Computed values

SevenNet-0 (machine-learned potential) run on Ni3AuInBi (space group P3m1), (11-20) surface plane, 4.4 Å thick layer finished: γ_surf = 0.58 J/m^2
GFN1-xTB (tight binding) run on Zr4CuSe4S4 (space group I-4m2), P substituting for S, 1 in 8 finished: density of electronic states g(E) within roughly 0.4 eV on either side of the Fermi level = 1.518 states/eV per atom
rSCAN run on HfCoAl5 (space group P4/mmm), neutral aluminum-on-hafnium antisite (Al_Hf), 28-site supercell, all Δμ = 0 relative to the elemental phases (remark: doubtful: it includes the strain energy of another functional's geometry) finished: defect formation energy = 2.46 eV
revTPSS run on HfTaAl4 (space group F-43m) finished: density of electronic states g(E) within roughly 0.4 eV on either side of the Fermi level = 0.461 states/eV per atom
DFT (PBEsol) run on Zr10NiSnSb4 (space group C2), neutral vacant zirconium site (Vac_Zr) (15-fold site), 32-site supercell, all Δμ = 0 relative to the elemental phases finished: defect formation energy = 2.40 eV
DFT (PBEsol) run on orthorhombic perovskite NdScO3 finished: lattice parameter along the a axis = 5.747 angstrom, unit cell dimension b = 7.927 angstrom, cell parameter along the c axis = 5.533 angstrom, density ρ = 6.250 g/cm^3, avg. NN distance r_NN = 2.125 angstrom, smallest interatomic separation = 2.081 angstrom; vs measured: a = 5.776, b = 8.003, c = 5.576 Å (orthorhombic perovskite, Pnma setting, powder X-ray diffraction, on the paper's own axes), density = 6.122 g/cm³ (perovskite, from unit-cell volume)
vdW-DF-cx run on Ni5GaSe2 (space group I4/mmm), sheet, 2 layers finished: density of electronic states g(E) within roughly 0.2 eV on either side of the Fermi level = 0.518 states/eV per atom
DFT (LDA) run on ZrSSe (space group P3m1), chlorine incorporated on the selenium sublattice (Cl_Se) (site 5 of 5), substituted fraction x = 1/15 (remark: doubtful) finished: net spin magnetization integrated over the cell = 0.000 Bohr magnetons, maximum local spin moment = 0.000 Bohr magnetons
hybrid DFT (HSE06) run on MgCN2 (space group P63/mmc), boron incorporated on the carbon sublattice (B_C), 5.56% B-doped finished: calculated largest energy gap near the Fermi level = 4.772 eV, calculated energy gap between occupied and unoccupied states = 0.000 eV
HSEsol run on SrZnAsF, (100) film, about 8 Å thick finished: calculated minimum vertical band gap = 1.728 eV
DFT (PBEsol) run on TiPt3 (space group I4/mmm), (100) surface plane, 9.7 Å thick layer finished: γ_surf = 2.61 J/m^2
TM run on RuI3 (space group P-31m) finished: density of electronic states g(E) within roughly 0.4 eV on either side of the Fermi level = 0.969 states/eV per atom, spin polarization near E_F = -33.81 %, maximum local spin moment = 0.549 Bohr magnetons
r2SCAN+SOC run on PtPd2Ge4 (space group R-3m) (remark: doubtful: it includes the strain energy of another functional's geometry) finished: formation enthalpy = -0.28 eV/atom
hybrid DFT (HSE06) run on ScOF (space group Fddd), magnesium incorporated on the scandium sublattice (Mg_Sc), substituted fraction x = 1/8 finished: calculated largest energy gap near the Fermi level = 5.728 eV, calculated energy gap between occupied and unoccupied states = 0.000 eV, net spin magnetization integrated over the cell = 1 Bohr magnetons, maximum local spin moment = 0.210 Bohr magnetons
MACE-MPA-0 (machine-learned potential) run on Ti2RhN (space group R-3m) finished: c44 = 35.21 GPa, polycrystalline Poisson's ratio ν (Hill average) = 0.348, speed of sound (longitudinal, polycrystalline) = 6.090 km/s, S-wave velocity of the polycrystalline material = 2.943 km/s, θ_D from elastic constants = 424.2 K
DFT (LDA) run on Rb2K2OBr2 (space group I4/mmm) finished: electron band mass = 0.34 m0
DFT (PBEsol) run on fluorite-type PtSn2 (space group Fm-3m), Ge substituting for Pt, 1 in 8 (remark: doubtful) finished: substitutional energy = 2.43 eV
DFT (PBEsol) run on NiCu15 (space group P-6m2), neutral vacant copper site (Vac_Cu) (site 1 of 5), 48-atom simulation cell finished: density of electronic states g(E) within roughly 0.4 eV on either side of the Fermi level = 0.377 states/eV per atom
hybrid DFT (HSE06) run on SnSi7Ge8 (space group P-4m2), lead incorporated on the silicon sublattice (Pb_Si) (site 3 of 4), substituted fraction x = 1/14 finished: calculated largest energy gap near the Fermi level = 0.673 eV, calculated energy gap between occupied and unoccupied states = 0.673 eV
WC run on HfTiN2 (space group P63/mmc), neutral nitrogen self-interstitial (N_i), 32-site supercell, all Δμ = 0 relative to the elemental phases (remark: doubtful: it includes the strain energy of another functional's geometry) finished: defect formation energy = 3.06 eV
DFT (PBEsol) run on SrMgPd2 (space group R-3m) finished: bulk modulus = 48 GPa
PBEsol+D3 run on Cd2HgS3 (space group Cmc21), (100) surface plane, 18.6 Å thick layer (remark: doubtful: it includes the strain energy of another functional's geometry) finished: γ_surf = 0.57 J/m^2
rev-vdW-DF2 run on Pd3InAs (space group P1) finished: density of electronic states g(E) within roughly 0.4 eV on either side of the Fermi level = 0.393 states/eV per atom
hybrid DFT (HSE06) run on Sr6S5Se (space group C2/m) finished: calculated E_g = 3.37 eV
SOGGA11 run on TaVMo2S6Se2 (space group Pm) finished: magnetic moment = 0.06 Bohr magnetons per atom
r2SCAN+D3(BJ) run on Sc5CO5 (space group C2/m) finished: density of electronic states g(E) within roughly 0.4 eV on either side of the Fermi level = 0.184 states/eV per atom
DFT (r2SCAN) run on InGa4Bi (space group P6/mmm), (11-20) surface plane, 11.8 Å thick layer (remark: doubtful: it includes the strain energy of another functional's geometry) finished: γ_surf = 0.38 J/m^2
HSE12s run on Li2PtAl (space group F-43m), (110) surface, 8.5 Å film (remark: doubtful: it includes the strain energy of another functional's geometry) finished: γ_surf = 1.08 J/m^2
PET-OMat-S (machine-learned potential) run on Ca2Li8AsP3 (space group Pm) finished: S-wave velocity of the polycrystalline material = 4.187 km/s, θ_D from elastic constants = 533.7 K
DFT (PBEsol) run on Ge9C (space group R3m) (remark: without LO-TO splitting) finished: highest-frequency Γ mode without LO–TO splitting = 620 cm-1
vdW-DF run on ZnGa2Se4 (space group Fd-3m) finished: average volume per atom = 24.9 A^3/atom
DFT (r2SCAN) run on Ba2CuO2F2 (space group I4/mmm) finished: average volume per atom = 16.0 A^3/atom